Calculations on Fe₃PbSb₂ (#187) with HSE yield a calculated bandgap of 0.00 eV. With TM, we obtain for Be₂TeO (#65) (remark: doubtful: the gap is so narrow that the bands may be crossed or inverted) a calculated bandgap of 0.13 eV. Calculations on Ca3WO6 (P21/c) (+2.4% biaxial strain in the (100) plane) with HSEsol+SOC (remark: without LO-TO splitting) yield a top zone-centre optical mode of 824 cm^-1. As measured, unstrained Ca3WO6 (P21/c) has a highest zone-centre phonon of 810 cm⁻¹ (polycrystal, Raman). With HSE, we obtain for AgCuHfSe3 (Cmcm) a calculated bandgap of 0.97 eV.